Simulation summary

Within r2SCAN meta-GGA, Ta_{Nb} in 3R-Nb2CS2 (25% Ta) is found to have an electronic density of states near the Fermi level (within about 0.4 eV) of 0.267 states/eV per atom.

Within r2SCAN meta-GGA, Ta9FeCoS6 [P-6] (remark: doubtful) is found to have an electronic density of states near the Fermi level (within about 0.4 eV) of 0.489 states/eV per atom.

FePt2Ni [C2/m] was studied in WC, where its electronic density of states near the Fermi level (within about 0.4 eV) equals 0.893 states/eV per atom, its electron spin polarization in an energy window around E_F equals -48.19 % and its largest atomic spin magnetic moment equals 3.204 μB.

Hf2TaSe6 [P-3m1] was studied in rev-vdW-DF2, where its electronic density of states near the Fermi level (within about 0.4 eV) equals 0.285 states/eV per atom.

A neutral Nb-on-Ti antisite in Ti2NbAl9 [C2/m] (36-atom cell) was studied in DFT (PBEsol), where its electronic density of states near the Fermi level (within about 0.4 eV) equals 0.328 states/eV per atom.

O_{C} (next to 4 Hf and 2 Ta) in HfTa2C3 [I4/mmm] (1 in 15) was studied in r2SCAN+D3(BJ), where its electronic density of states near the Fermi level (within about 0.4 eV) equals 0.253 states/eV per atom.

V2Pt5NiSi8 [Pm] was studied in DFT-LDA, where its electronic density of states near the Fermi level (within about 0.4 eV) equals 0.569 states/eV per atom, its electron spin polarization in an energy window around E_F equals 2.01 % and its largest atomic spin magnetic moment equals 0.507 μB.

NiAs-type nickel monotelluride [P6_3/mmc] was studied in DFT (PBEsol), where its electronic density of states near the Fermi level (within about 0.4 eV) equals 0.611 states/eV per atom.

A neutral Ti vacancy in beta-Ti3Au [Pm-3n] (32-atom cell) was studied in DFT (PBEsol), where its electronic density of states near the Fermi level (within about 0.4 eV) equals 1.162 states/eV per atom.

Within r2SCAN meta-GGA, Ga substituting for W in WN [P63mc] (1 in 18) is found to have an electronic density of states near the Fermi level (within about 0.4 eV) of 0.546 states/eV per atom.

Within DFT-LDA, Zr substituting for Hf (4-fold site) in Hf3Ge2 [P4/mbm] (8.33% Zr) is found to have an electronic density of states near the Fermi level (within about 0.4 eV) of 0.647 states/eV per atom.

Within DFT (PBEsol), As_{O} (next to 2 Ti) in Sr2TiNbO6 [P4/mmm] (8.33% As) is found to have an electronic density of states near the Fermi level (within about 0.4 eV) of 0.172 states/eV per atom.

β-Sn [I41/amd] was studied in DFT-LDA, where its electronic density of states near the Fermi level (within about 0.4 eV) equals 0.456 states/eV per atom.

Within DFT (PBEsol), P_{C} in Nb2CSn MAX phase (1 in 8) is found to have an electronic density of states near the Fermi level (within about 0.4 eV) of 0.509 states/eV per atom.

Measurements on FeAl (Pm-3m) find an ordered moment of 0 μB (for Fe). Within DFT (PBE), FeAl (iron monoaluminide) [Pm-3m] is found to have an electronic density of states near the Fermi level (within about 0.4 eV) of 1.090 states/eV per atom, an electron spin polarization in an energy window around E_F of -66.02 % and a largest atomic spin magnetic moment of 0.726 μB.

TaNbVC3 [P-6] was studied in DFT (PBEsol), where its electronic density of states near the Fermi level (within about 0.4 eV) equals 0.507 states/eV per atom.